Comparing methods with experiment: Curie-Weiss temperature

α-MnMoO4: calculated: r2SCAN+U -6.9 K | measured: -31 K (single crystal, Curie-Weiss fit above 30 K)
MnSO4 (Cmcm): calculated: r2SCAN+U -24 K | measured: -24 K (magnetic susceptibility)
langasite Ba3Fe3NbSi2O14: calculated: r2SCAN+U -128 K | measured: -173 K (from the magnetic susceptibility)
MnSeO3 (Pnma): calculated: r2SCAN+U fit to orders -55 K; r2SCAN+U -54 K | measured: -80 K (orthorhombic, distorted perovskite type)
trigonal FeGa2S4: calculated: r2SCAN+rVV10 17 K | measured: -160 K (from the magnetic susceptibility)
buetschliite-type K2Mn(SeO3)2: calculated: r2SCAN+U -29 K | measured: -29.1 K (in the basal plane, with the field along a, from the magnetic susceptibility, on a single crystal)
spinel MnRh2O4: calculated: r2SCAN+U -32 K | measured: -25 K (spinel)
K2TcCl6 (Fm-3m): calculated: r2SCAN+rVV10 -78 K; r2SCAN linear response -76 K | measured: -87 K (face-centred cubic, K2PtCl6 type)